Crystal; Symmetry; Method; Remark; Heat of formation [eV atom⁻¹]; experiment
SnMoSeTe3; P3m1, no. 156; rev-vdW-DF2; -; -0.1; -
Na6CdI8; Fm-3m, no. 225; PBEsol; -; -1.3; -
Ba10InAl10Pb; Pmm2; r2SCAN+SOC; doubtful: it includes the strain energy of another functional's geometry; -0.4; -
ordered Hf0.5Ti0.5O2; P21, no. 4; PBEsol; -; -3.3; HfTiO4 (orthorhombic alpha-PbO2 type, disordered, Pbcn): formation enthalpy = -2034 kJ/mol (powder, 298 K, oxide-melt solution calorimetry with tabulated oxide enthalpies)
Sn2CGe; Pmm2; PET-OMAD-S (machine-learned potential); -; 0.6; -
NbRuNiSi2; I-4m2, no. 119; PET-OMat-S (machine-learned potential); -; -0.5; -
Nb2Co21B6; Fm-3m; PBE; -; -0.3; -
Ca2LaGeP; P4mm, no. 99; WC; -; -0.5; -